Simulation summary

Compound, Symmetry, Case, measured, Functional, Result
PdAu4, C2/m, -1.5% biaxial strain in the (010) plane, -, DFT (PBEsol), unit cell dimension a 9.290 angstrom; b 2.974 angstrom; unit-cell parameter c 6.850 angstrom; crystal density 18.18 g/cm3; mean nearest-neighbour distance 2.797 angstrom; min. Pd–1NN distance 2.809 angstrom
tetragonal CrZrHfN₃, I4mm, at the lattice parameters of CrTiHfN₃, -, WC, magnetic moment 0.3 μB/atom
SrSnZr2O6, P4/mmm, -, -, HSE06@PBE, calculated minimum direct band gap 4.201 eV
wurtzite GaSb, P63mc, -, GaSb (F-43m): formation enthalpy = -41.8 kJ/mol (298 K), DFT (PBEsol), formation energy -0.1 eV atom⁻¹
cubic YAl₃N₄, P4̄3m, -, -, HSE06@PBE, calculated minimum direct band gap 4.391 eV
PbGa5P4, R3m, -, -, DFT-LDA, cell volume per atom 21 Å³/atom
trigonal GaAlN₂, P3m1, "ordered, space group P3m1, 12% unlike pairs", -, DFT (PBEsol), cell volume per atom 11 Å³/atom
CdZnS2, P-4m2, -3% uniaxial strain along [100], -, GW (G₀W₀@PBE), calculated minimum direct band gap 2.107 eV
trigonal WTiAl₁₀, P312, -, -, DFT (PBE), cell volume per atom 16 Å³/atom
orthorhombic Mg₁₄AlGa, Amm2, -, -, DFT (PBEsol), cell volume per atom 21 Å³/atom
rhombohedral In₂NP, R3m, "biaxial ε_∥ = -1%, (0001) plane", -, WC, E_strain 2.031 meV/atom; average in-plane stress (tensile positive) -1.554 GPa
MgZn3O4, P3m1, -2% uniaxial strain along [0001], -, PET-MAD-S 1.6 (machine-learned potential), E_strain 1.835 meV/atom; σ_uniaxial (tensile > 0) -2.392 GPa
trigonal Ge₅Si₃, P3m1, "biaxial ε_∥ = +1.2%, (0001) plane", -, r2SCAN meta-GGA, calculated bandgap energy 0.4 eV
Cs2SnBr6, Fm-3m, on the lattice of Cs2SnI6, -, DFT-LDA, Voigt–Reuss–Hill shear modulus 2.02 GPa; polycrystalline Young's modulus (Hill) 4.19 GPa; C11 5.19 GPa; C12 -0.33 GPa; C44 1.64 GPa
orthorhombic NaLa₄CoO₈, Cmmm, -, -, PBE+U, cell volume per atom 14 Å³/atom
tetragonal CaTi₂Pb₂, P4/nmm, -, -, DFT (PBEsol), unit cell dimension a 4.438 angstrom; unit-cell parameter c 12.78 angstrom; crystal density 7.261 g/cm3; mean nearest-neighbour distance 2.910 angstrom; min. Ti–1NN distance 2.731 angstrom; longest Ti bond length in the first coordination shell 3.138 angstrom
monoclinic Al₂TaNbS₈, C2, -, -, RPBE, calculated bandgap energy 1.5 eV
Al3P2As, P3m1, -0.5% uniaxial strain along [0001], -, GFN1-xTB (tight binding), E_strain 0.208 meV/atom; σ_uniaxial (tensile > 0) -0.621 GPa
In2GaN3, Imm2, -, -, SevenNet-l3i5+D3(BJ) (machine-learned potential), cell volume per atom 14 Å³/atom
hexagonal CaGa₂, P6₃/mmc, "biaxial ε_∥ = +1%, (0001) plane", "unstrained CaGa2 (P63/mmc): a = 4.471, c = 7.392 Å (Guinier powder XRD)", r2SCAN meta-GGA, unit cell dimension a 4.488 angstrom; unit-cell parameter c 7.311 angstrom; crystal density 4.675 g/cm3; mean nearest-neighbour distance 2.780 angstrom; min. Ga–1NN distance 2.673 angstrom; longest Ga bond length in the first coordination shell 3.371 angstrom
eta-Ta2N3, Pnma, -, -, PET-OMAD-S (machine-learned potential), formation energy -1.3 eV atom⁻¹
MnTiCl₆, -, "ultrathin sheet, biaxially strained in plane by +2.4%", -, CHGNet 0.3.0 (machine-learned potential), E_strain 3.871 meV/atom; mean normal membrane stress (tension positive) 0.472 N/m
anatase-type SnO2, I41/amd, -, SnO2 (P42/mnm): volume = 11.97 Å³/atom (diffraction), rigid-ion Morse (force field), cell volume per atom 13 Å³/atom
AlB2, P6/mmm, -1.5% biaxial strain in the (0001) plane, -, DFT (PBEsol), DOS near E_F (about ±0.2 eV) 0.124 states/eV per atom; E_strain 8.679 meV/atom; average in-plane stress (tensile positive) -10.84 GPa